DFT results

## matlockite-type bismuthyl iodide, on the r2SCAN+rVV10 structure
G0W0@r2SCAN results
calculated band gap: 2.77 eV
measured: band gap 1.77 eV

## B1 lanthanum monophosphide, on the r2SCAN structure
DD-r2SCANH results
remark: without spin–orbit coupling, which may invert its bands
calculated band gap: 0.26 eV

## Ba2In2Se5 (Pbca, #61), on the r2SCAN+rVV10 structure
LC-ωPBE results
calculated band gap: 6.98 eV

## orthorhombic europium trifluoride
LDA results
calculated band gap: 0.00 eV

## RbCu2VS4 (Ama2, #40), on the r2SCAN structure
TASK results
calculated band gap: 1.42 eV
measured: band gap 1.45 eV (optical measurement)

## Li2In2SiS6 (Cc, #9), on the r2SCAN structure
LC-ωPBE results
calculated band gap: 8.31 eV
measured: band gap 3.61 eV (powder)

## marcasite-type iron diselenide
BEEF-vdW results
calculated band gap: 0.38 eV
measured: band gap 0.9 eV

## Bi2CdS4 (C2/m), on the r2SCAN+rVV10 structure
B3LYP results
calculated band gap: 2.37 eV

## orthorhombic samarium orthochromite
r2SCAN+U results
remark: 4f levels left out
calculated band gap: 2.96 eV

## rock-salt calcium monoselenide, on the r2SCAN+rVV10 structure
HSE06 results
calculated band gap: 2.98 eV
measured: band gap 3.85 eV

## monoclinic GeP (C2/m), on the r2SCAN+rVV10 structure
LC-ωPBE results
calculated band gap: 5.31 eV
measured: band gap 0.9 eV

## red bronze KMo3O9 (C2/m)
rev-vdW-DF2 results
calculated band gap: 0.69 eV

## tetragonal bismuthyl chloride
HSEsol results
calculated band gap: 3.47 eV
measured: band gap 3.2 eV (approximate value)

## copper diphosphide (P21/c, #14), on the r2SCAN structure
r2SCAN's gap plus its shift to 300 K, by r2SCAN's harmonic phonons, and in part a learned potential's expansion of a structure that it relaxed and DFT didn't results
calculated band gap: 0.90 eV
measured: band gap 1.55 eV (optical absorption edge at room temperature)

## indium monobromide (Cmcm, #63), on the r2SCAN+rVV10 structure
HSE06, changed by as much as spin-orbit coupling changes the semilocal one results
calculated band gap: 1.18 eV
measured: band gap 2.13 eV (single crystal, 2 K, wavelength-modulated absorption)

## BaLa2In2Se7 (Pbam, #55), on the r2SCAN+rVV10 structure
mBJ results
calculated band gap: 1.46 eV

## orthorhombic I (Cmce)
B3LYP results
remark: it relaxed far from the starting structure
calculated band gap: 2.50 eV
measured: band gap 1.3 eV

## 1T-TiSe2 (P-3m1)
PBE+D3 results
calculated band gap: 0.00 eV
measured: band gap 0.07 eV

## Cd4P2I3 (Pbca, #61)
HSE06, corrected for spin-orbit coupling results
calculated band gap: 2.23 eV

## thortveitite-type manganous pyrophosphate
r2SCAN+D3 results
remark: D3 may have made this false
calculated band gap: 3.56 eV

## rock-salt BaSe (Fm-3m)
r2SCAN0 results
calculated band gap: 3.73 eV
measured: band gap 3.42 eV (NaCl structure, 2 K, indirect, X-Gamma)

## vanadium(III) oxide chloride (Pmmn, #59), on the r2SCAN+U+rVV10 structure
G0W0@r2SCAN+U with spin-orbit coupling results
calculated band gap: 2.53 eV
measured: band gap 2.0 eV (orthorhombic layered oxyhalide (FeOCl type), optical absorption)

## B1 strontium monotelluride
r2SCAN0 results
calculated band gap: 3.38 eV
measured: smallest direct gap 3.6 eV (optical spectroscopy)

## post-perovskite CaPtO3
B3LYP results
calculated band gap: 3.36 eV